First-principles data

InS in C2/m, sheet, 2 layers | PBEsol+D3(BJ) | calculated E_gap: 1.86 eV; vs experiment: bulk InS (Pnnm): band gap 1.9 eV (single crystal, 300 K, optical measurements)
IrSbTe in Pca21, no. 29, (100) slab, film thickness 9.6 Å | GGA-PBEsol (remark: doubtful: the gap is so narrow that the bands may be crossed or inverted) | calculated E_gap: 0.06 eV
Bi2SSb2Se5, sheet | HSE06@PBE | calculated E_gap: 1.06 eV
monoclinic HfO2, (010) slab, film thickness 7.7 Å | HSE06@PBE | calculated E_gap: 3.35 eV; vs experiment: bulk HfO2 (monoclinic, P21/c): band gap 6.0 eV (approximate)
BaBiBrO2 in I4mm, no. 107 | HSE | calculated E_gap: 2.81 eV
2H-GaSb, (10-10) slab, film thickness 7.6 Å | revPBE | calculated E_gap: 0.66 eV; vs experiment: GaSb (P63mc): band gap 0.84 eV (nanostructure, monochromated valence EELS onset)
rock salt MgO | PBE0@PBE | calculated E_gap: 7.31 eV; vs experiment: band gap 7.8 eV (magnesia)
rock salt AsLa, (001) slab, film thickness 9.3 Å | r²SCAN | calculated E_gap: 0.15 eV
AsIr2S2Sb in P21, no. 4, (001) slab, film thickness 5.9 Å | PBE0@PBE | calculated E_gap: 1.63 eV
GaTe in I4/mcm, no. 140 | DFT-LDA | calculated E_gap: 0.00 eV; vs experiment: GaTe (C2/m): band gap 1.69 eV
MgS3Zn2, (010) film, thickness ≈ 12 Å, indexed as {110} in the underlying cubic cell, Te substituted for the outermost S | DFT-LDA | calculated E_gap: 1.10 eV
HfN3TiV in P3m1, no. 156, (11-20) slab, film thickness 4.6 Å | r²SCAN+rVV10 (remark: doubtful) | calculated E_gap: 0.00 eV
NaTh3 in Pm-3m, no. 221 | DFT-LDA | calculated E_gap: 0.00 eV
CGaTa2, (10-10) film, approximately 8 Å thick, indexed in the ordered unit cell, with Li on the outermost Ga sites | GGA-PBEsol | calculated E_gap: 0.00 eV
GeO6SnZn2 in R3, no. 146 | HSE | calculated E_gap: 3.34 eV
MgSSeZn in P3m1, no. 156, (11-20) slab, film thickness 6.0 Å | GGA-PBEsol | calculated E_gap: 2.66 eV
Ge6Nb2Ta in C222, no. 21 | WC | calculated E_gap: 0.00 eV
NbPSe in Immm, no. 71, (001) slab, film thickness 18.6 Å | GGA-PBE | calculated E_gap: 0.00 eV
SnSb2Se2Te2 in R3m | PBE+D3(BJ) (remark: doubtful: the gap is so narrow that the bands may be crossed or inverted) | calculated E_gap: 0.09 eV
Mo2Si6W in Immm, no. 71, (001) slab, film thickness 9.6 Å | RPBE | calculated E_gap: 0.00 eV
4H-S2Sn, sheet, number of layers: 1 | PBE0@PBE | calculated E_gap: 3.09 eV; vs experiment: bulk S2Sn (4-layer polytype, P63mc): band gap 2.22 eV (optical absorption)
Bi2PdPtY2 in R3m, no. 160 | GGA-PBEsol | calculated E_gap: 0.00 eV
Mg2O3Zn in Immm, no. 71, (001) slab, film thickness 18.1 Å | PBE+D3(BJ) | calculated E_gap: 1.50 eV
Al2In3N6Sc in Cm, no. 8 | GGA-PBEsol | calculated E_gap: 1.12 eV